Computed values

## WSc6O12 (space group R-3, rhombohedral), +2.4% biaxial strain parallel to (0001)
r2SCAN results
V/N: 12 Å³ per atom
observed: unstrained WSc6O12 (R-3): volume = 11.64 Å³/atom (diffraction)

## Ti2MnIr2PdAl2 (space group P-4m2), +2.4% biaxial strain in the (001) plane
PBEsol results
V/N: 14 Å³ per atom